Simulation summary

According to PET-OMAD-S (machine-learned potential), BaPbMo2O8 (I-4) has a transverse sound velocity vt of the polycrystalline aggregate of 1.891 km s⁻¹ and a Debye temperature from elastic wave velocities of 253.5 K.
According to LDA, cubic Rb (Im-3m) (+0.8% equibiaxial strain in (001)) (remark: doubtful: the k-mesh, or the interpolation on it, may be too coarse) has a mean atomic volume of 77 A^3/atom. Measurements on unstrained Rb (Im-3m) find a volume of 88.37 Å³/atom (77 K, diffraction).
At the PBE+D3 level, B1 SrS (under +4.5% shear between [001] and [110]) shows a hole eff. mass (directional harmonic avg.) of 0.560 m_e, an energy difference ΔE with respect to the unstrained lattice of 4.268 meV/atom and a shear component of the stress tensor of 1.116 GPa.
At the PET-OMat-S (machine-learned potential) level, CrB-type NbB shows a mean atomic volume of 12 A^3/atom. In experiments on it, the volume is 11.39 Å³/atom (diffraction).